DFT results

BaC$_2$N$_2$ (space group P4$_2$/nmc, No. 137); r²SCAN; formation enthalpy -0.41 eV per atom [lab value: BaC2N2 (phase not stated): formation enthalpy = -48 kcal/mol, or -0.416 eV/atom (298 K)]
CsBr2F (space group Immm); a learned potential, on a structure that the potential relaxed and DFT didn't; volume of the MLFF-optimized structure without DFT optimization 35.70 Å³ per atom; MLFF formation energy E$_{form}$ of the MLFF-optimised structure without DFT re-optimisation -1.382 eV per atom; energy relative to competing phases from a machine-learning potential, on a geometry optimized with the potential but not with DFT 82 meV/atom
Cu$_3$RbI$_4$ (space group P2, No. 3); r2SCAN+rVV10; mass per unit volume 4.94 g/cm3; formation energy ΔE$_{cp}$ relative to the most competing phases 35 meV/atom; cohesive energy E$_c$ 2.92 eV per atom
Sr2MgIrO6 (space group Fm-3m); r²SCAN; mass per unit volume 6.60 g/cm3; formation energy ΔE$_{cp}$ relative to the most competing phases -69 meV/atom; cohesive energy E$_c$ 5.26 eV per atom
SrB6 (space group Pm-3m); PBE; magnetization M 0.00 μ_B/atom
Ra$_5$Te$_4$Se (space group I4/m, No. 87); r2SCAN+rVV10; volume per atom 45.4 Å³ per atom
NbSb2 (space group C2/m); r²SCAN; magnetization M 0.00 μ_B/atom
Ga$_4$Ir$_4$Sm$_3$ (space group Immm, No. 71); PBE; bulk modulus B 118 GPa
BePbSiO$_4$ (space group P1, No. 1); PBE; mass per unit volume 5.54 g/cm3; formation energy ΔE$_{cp}$ relative to the most competing phases 10 meV/atom; cohesive energy E$_c$ 5.71 eV per atom
MnNbSbO6 (space group Cmmm); r2SCAN+U; volume per atom 11.8 Å³ per atom
BiTlTe$_2$ (space group R$\bar{3}$m, No. 166); r2SCAN+rVV10; mass per unit volume 8.00 g/cm3; formation energy ΔE$_{cp}$ relative to the most competing phases -34 meV/atom; cohesive energy E$_c$ 2.82 eV per atom [lab value: density = 8.06 g/cm³]
Na3In3Te2Se4 (space group R3m); r²SCAN; volume per atom 26.2 Å³ per atom
GeSbSe$_2$I (space group C2/m, No. 12); optB86b-vdW; computed electronic band gap 0.39 eV
Bi$_2$O$_3$ (space group Pbcn, No. 60); PBEsol; volume per atom 17.2 Å³ per atom [lab value: Bi2O3 (P-421c): volume = 16.88 Å³/atom (diffraction)]
Sr2Mn2CuP2N (space group Immm); r²SCAN; formation energy ΔE$_{cp}$ relative to the most competing phases 100 meV/atom
Ta$_2$Hf$_4$O$_{13}$ (space group C2, No. 5); r²SCAN; optical dielectric constant calculated with r2SCAN 5.12